crystal & space group & system & experimental value & functional & remark & result \\
\hline
CsCl-type AuMg(110) & - & 9.2 Å thick film & - & PBE+D3(BJ) & - & work function 4.16 eV \\
Ag$_{5}$O$_{6}$Pb$_{2}$ & P-31m, no. 162 & - & - & DFT (PBE) & - & density of states within about 0.4 eV of the Fermi level 0.115 states/eV per atom \\
TiP-type hafnium monophosphide(11-20) & P6$_{3}$/mmc, no. 194 & 9.1 Å thick film & - & DFT (PBEsol) & - & surface energy 1.99 J/m² \\
AlAs$_{3}$Ga$_{2}$In$_{2}$P$_{2}$ & Cm, no. 8 & - & - & DFT (r2SCAN) & - & calculated band gap 1.05 eV \\
CoFe$_{2}$Ni(100) & I4/mmm, no. 139 & 7.3 Å thick film & - & DFT (PBE) & - & work function 4.65 eV \\
Pb$_{2}$SSe & R-3m, no. 166 & - & PbS0.5Se0.5 (alloy, Fm-3m): band gap 0.33 eV (300 K) & revPBE & - & calculated band gap 0.52 eV \\
YSc2In3AlGaN8 & Cm & - & - & PET-OMAD-S (machine-learned potential) & doubtful: the cell and its end members may not have kept one structure & energy of mixing from Y3In3AlGaN8 and Sc3In3AlGaN8 in the Cm structure 17.99 meV/atom \\
LaB12 & Fm-3m & (001) surface, 3.8 Å film & - & DFT (PBE) & - & mean distance to the nearest neighbour 1.737 Å; distance between the film's outermost nuclei 2.013 Å; shortest distance between two atoms 1.565 Å \\